Calculated properties

Formula	Symmetry	System	Theory	Remark	Result	expt.
GaB₂N₂P	P3m1, No. 156	-	r2SCAN0	-	calculated band gap 2.5 eV	-
body-centered cubic Li	-	-	DFT (PBEsol)	-	bulk modulus K 14 GPa	bulk modulus = 11.6 GPa (experimental value quoted from Kittel's table)
B3 AlAs	-	uniaxial strain ε = +1.6% along [001]	r2SCAN+D3(BJ)	without LO-TO splitting	highest-frequency Γ mode without LO–TO splitting 362 cm^-1	unstrained AlAs (zinc blende, F-43m): highest zone-centre phonon = 363 cm⁻¹ (Raman)
Au2PdIn	P3m1	-	r2SCAN meta-GGA	-	formation enthalpy -0.1 eV atom⁻¹	-
MoTaW₂ intermetallic	P4mm, No. 99	-	optB88-vdW	-	formation enthalpy -0.1 eV atom⁻¹	-
CaF2-type PtGa₂	-	ε_biax = -3% in the (110) plane, all other strains zero	DFT-LDA	-	electronic DOS in a window of about ±0.2 eV centered on the Fermi energy 0.355 states/eV per atom; mean magnitude of the group velocity on the Fermi surface 10.99 10⁵ m/s	-
TiV2CN2	P-6m2	-	r2SCAN meta-GGA	doubtful	formation enthalpy -1.1 eV atom⁻¹	-
antifluorite Be₂C	-	uniaxial strain ε = +0.8% along [111]	GW (G0W0 from PBE)	-	calculated band gap 1.9 eV	-
Heusler TiRu2Al	Fm-3m	-	r2SCAN meta-GGA	doubtful: it includes the strain energy of another functional's geometry	formation enthalpy -0.8 eV atom⁻¹	-
fcc Ca	-	under +4.5% shear between [001] and [110]	PW91	-	electronic DOS in a window of about ±0.2 eV centered on the Fermi energy 1.231 states/eV per atom; direction-averaged Drude plasma frequency 3.974 eV; (ρλ)_avg over directions 13.69 10⁻¹⁶ Ω m²; E_strain 3.707 meV/atom; shearing stress (τ) 0.675 GPa	-
ordered Ga₀.₅Al₀.₅P	P3m1, No. 156	-	GFN1-xTB (tight binding)	-	volume per atom 22 Å3/atom	-
ordered Rb₀.₅Li₀.₅I	P4/mmm, No. 123	-	rev-vdW-DF2	-	electron effective mass 0.33 m_e	-
AlBN2	P-4m2	-	PET-OMAD-S (machine-learned potential)	-	bulk modulus K 261 GPa	-
ordered Al₀.₇₅In₀.₂₅	I4/mmm, No. 139	-	PET-MAD-S 1.6 (machine-learned potential)	-	volume per atom 18 Å3/atom	-
AlBAs₂	P4̄m2, No. 115	-	PBE+D3(BJ)	-	calculated direct band gap 0.685 eV	-
Hf2Ge	I4/mcm	-	DFT (PBEsol)	-	phonon-limited in-plane resistivity ρab at 300 K 35.32 uOhm cm; c-axis ρe-ph at 300 K 13.13 uOhm cm; total EPC strength λ 0.272; electron mean free path at 300 K 9.025 nm	resistivity = 40 μΩ cm (polycrystal, 293 K, four-probe)
pyrite FeS₂	-	at p = 5 GPa	GLLB-SC	-	electron effective mass 0.42 m_e	-
ceria (CeO₂)	Fm3̄m, No. 225	at p = 4 GPa	SevenNet-l3i5 (machine-learned potential)	-	volume per atom 13 Å3/atom	CeO2 (Fm-3m) at ambient pressure: volume = 13.19 Å³/atom (295 K, diffraction)
A7 Sb	-	-	r2SCAN meta-GGA	-	direction-averaged Drude plasma frequency 2.432 eV; in-plane Drude plasma frequency 2.748 eV; ħω_p,c 1.624 eV; (ρλ)_avg over directions 76.15 10⁻¹⁶ Ω m²; resistivity–mean free path product in the basal plane 60.93 10⁻¹⁶ Ω m²; ρ0λ along c 152.2 10⁻¹⁶ Ω m²	-
purple plague (AuAl2)	Fm-3m	-1% biaxial strain in the (001) plane	DFT-LDA	-	calculated band gap 0.0 eV	unstrained AuAl2 (Fm-3m): band gap = 0 eV (a metal, no gap)
B1 ScS	-	-	r2SCAN meta-GGA	-	volume per atom 18 Å3/atom	volume = 17.23 Å³/atom (diffraction)
omega-phase Ti	-	-	PET-OMat-S (machine-learned potential)	-	volume per atom 17 Å3/atom	Ti (P63/mmc): volume = 17.66 Å³/atom (diffraction)
wurtzite AlP	P6₃mc, No. 186	-	DFT (PBE)	-	volume per atom 21 Å3/atom	-
tungsten vanadium carbide WVC₂	Pmm2, No. 25	-	r2SCAN meta-GGA	-	bulk modulus K 338 GPa	-